r²SCAN predicts that Ni7Ge [Fm-3m] has a formation enthalpy of -0.10 eV/atom.
r2SCAN+rVV10 predicts that Mo₇OsS₁₆ [Amm2, orthorhombic] has a shear modulus of 36 GPa and an E of 89 GPa.
RPBE gives the (010) surface of Pd3B [Pnma] (remark: on (010), next to B and Pd) a ΔE‡(O₂* dissociation, RPBE) of 0.03 eV and an E_ads(dissociated O₂, adjacent fragments, RPBE) of -2.68 eV.
r2SCAN+rVV10 predicts that Ag₈In₇PdSe₈Te₈ [C2, monoclinic] has a shear modulus of 11 GPa and an E of 31 GPa.
r²SCAN predicts that the (100) surface plane of AlBa₄Zn₃ [Pmm2, orthorhombic] (remark: on the Ba2ZnAl side of (100), N next to Ba, H to Al and Ba) has a ΔE‡_diss from NH₃(g) (r²SCAN) of 0.30 eV, a DFT-r2SCAN reaction barrier for NH₃ dissociation from the adsorbed molecular precursor of 0.92 eV, a TS energy for NH₃ bond scission calculated with the r2SCAN meta-GGA of 0.296 eV and a NH₃ dissociated-state energy with the fragments next to each other (r2SCAN meta-GGA) of -1.02 eV.
r²SCAN gives ordered GaAs₀.₈₇₅P₀.₁₂₅ [F4̄3m, cubic] a clamped-ion permittivity ε∞ computed with the r2SCAN functional of 11.26. When GaAs0.875P0.125 (alloy, F-43m) is measured, the electronic permittivity is 10.46 (single crystal, 300 K, infrared optical measurement).
the study of a defect (r2SCAN, against HSE06's band edges, with one trapped carrier's self-interaction removed) predicts that interstitial Mn in 2H-SiC [P63mc] has an E_f(defect) at EF = (EV + EC)/2 for the most favorable chemical potentials of 5.38 eV and an interstitial formation energy at mid-gap (elemental reference) of 5.13 eV.
r2SCAN with independent particles and HSE06's gap gives ZnIn2SnO6 [Ibca] (gap: HSE06, wavelength: 589, thickness: 500) a variation of the optical absorption onset with polarisation of 0.05 eV, a linear absorption coefficient at a wavelength of 589 nm of 0.00 per μm, a theoretical maximum solar cell efficiency for a film 500 nm thick of 1.3 % and an independent-particle electronic dielectric constant of 3.86.
HSE gives CdAl2Se4 [Fd-3m] a calculated min. direct gap of 2.44 eV and a bandgap calculated with spin–orbit coupling (SOC) of 2.30 eV. Measurements on CdAl2Se4 (I-4) find a band gap of 3.08 eV (13 K, optical energy gap).
r²SCAN predicts that the (510) surface plane of Mn₃Pt₇ [C2/m, monoclinic] (remark: on (510), next to Mn and Pt) has a ΔE‡_diss from H₂(g) (r²SCAN) of 0.412 eV and a TS energy for H₂ bond scission calculated with the r2SCAN meta-GGA of 0.41 eV.
r2SCAN+U predicts that MnO₃₂Sr₁₆V₇ [Pmmm, orthorhombic] has a formation enthalpy of -2.98 eV/atom.
r²SCAN gives RbP3O8 [Pc] a net magnetic moment μ of 0.00 μB/atom.